Calculated properties

When OSr3Zn (Pm-3m) is calculated with DFT-PBEsol (remark: without LO-TO splitting), the highest Γ-point phonon frequency is 225 cm-1. When Ga4Al3PAs6 (R3m) (+3% uniaxial strain along [0001], other dimensions held) is calculated with DFT-PBEsol (remark: without LO-TO splitting), the highest Γ-point phonon frequency is 391 cm-1. We ran DFT (LDA) on TaRh2Ni (P4/mmm) (remark: without LO-TO splitting) and found that its highest Γ-point phonon frequency is 241 cm-1. We ran DFT-PBEsol on GaInN4Sc2 (P2/m) (remark: without LO-TO splitting) and found that its highest Γ-point phonon frequency is 648 cm-1. When Al7AsInN5P2 (Pm) (-2% uniaxial deformation along [010]) is calculated with DFT-r2SCAN (remark: without LO-TO splitting), the highest Γ-point phonon frequency is 727 cm-1. We ran DFT-PBEsol on AlGeNb2Si (Imm2) (remark: without LO-TO splitting) and found that its highest Γ-point phonon frequency is 436 cm-1. When In2N5Sc2Y (Cm) (+4.5% biaxial strain in (001), no Poisson relaxation) is calculated with DFT-PBEsol (remark: without LO-TO splitting), the highest Γ-point phonon frequency is 548 cm-1. When wurtzite boron phosphide (-1.2% uniaxial deformation along [0001]) is calculated with DFT-PBEsol (remark: without LO-TO splitting), the highest Γ-point phonon frequency is 816 cm-1. In experiments on unstrained BP (zinc blende, F-43m), the highest zone-centre phonon is 794 cm⁻¹ (300 K, Raman scattering).